Computed values

tetragonal Au₄MnTe₄ (gold manganese telluride) (I4̄2m)
functional: SCAN
net magnetization: 0.45 Bohr magnetons per atom

orthorhombic CsCu₂Br₃ (cesium copper bromide) (Cmcm)
functional: DFT-PBEsol
length of lattice vector a: 10.39 Å
b-axis lattice constant: 12.76 Å
unit cell dimension c: 5.240 Å
mass density: 4.782 g/cm^3
mean nearest-neighbour distance: 2.618 Å
experimental value: a = 9.871, b = 12.348, c = 5.813 Å (diffraction, on the paper's own axes)